Computed values

DFT-r2SCAN run on Ag1 Mg2 Y3 (P4/mmm, tetragonal) finished: resistivity times mean free path, ρλ (along c) = 16.39 10⁻¹⁶ Ω m²
HSE06+D3(BJ) run on Bi1 In2 Sb1 Se4 Te2 (Cm, monoclinic) finished: calculated smallest direct gap = 0.901 eV
DFT-r2SCAN run on Mo2 Nb1 (Cmmm, orthorhombic) finished: density = 9.656 g/cm³, mean distance to the nearest neighbour = 2.746 Å, lattice constant a = 4.527 Å, lattice constant b = 13.55 Å, lattice constant c = 3.194 Å, mean distance from the Nb site to its 8 nearest neighbours = 2.776 Å
mBEEF run on LuInGa2N4 (I-4) finished: electron effective mass = 0.21 electron masses
DFT-r2SCAN run on Cl1 Co1 Cs2 F5 (I4mm, tetragonal) (remark: doubtful: the run may have ended in a false, metastable or unconverged electronic or spin state) finished: volume = 21.5 Å³ per atom
PET-OMat-S (machine-learned potential) run on ZnBeAsH (P3m1) finished: volume = 12.8 Å³ per atom
DFT-HSE06 run on Cl2 Fe2 O1 S2 Sr2 (I4/mmm, tetragonal) finished: formation energy = -1.77 eV per atom
DFT-r2SCAN run on Ag4 S1 Se7 Si2 Zn2 (P1, triclinic) finished: volume = 23.7 Å³ per atom
AM05 run on NaH3N3C3O3Cl (R3m, rhombohedral), -2.25% biaxial strain in the (0001) plane finished: calculated band gap = 4.80 eV
DFT-HSE06 run on Cu1 In1 Se3 Zr1 (P2_1/m, monoclinic) finished: volume = 24.7 Å³ per atom
DFT-PBEsol run on ScAu3Al2 (P4/mmm) finished: bulk modulus = 131 GPa
r2SCAN+rVV10 run on Sn3AsO4F3 (R3) finished: formation energy = -1.84 eV per atom
OFR2 run on L12 Ni3Fe (Pm-3m) finished: density of states within about 0.2 eV of the Fermi level = 0.706 states/eV per atom, mean Fermi velocity = 3.209 10⁵ m/s, spin polarisation near the Fermi level = -58.54 %, largest spin moment on one atom = 2.958 μB; vs lab value: ordered moment = 2.97 μB (for Fe, neutron diffraction)
PET-MAD-S 1.6+D3(BJ) (machine-learned potential) run on Li3 S1 Se3 Ta1 (R3m, rhombohedral) finished: volume = 28.4 Å³ per atom
DFT-r2SCAN run on Al1 C1 N1 Si1 (P3m1, trigonal) finished: volume = 10.4 Å³ per atom
DFT-r2SCAN run on Al3P2As (Imm2) (remark: without LO-TO splitting) finished: highest zone-center phonon = 438 cm⁻¹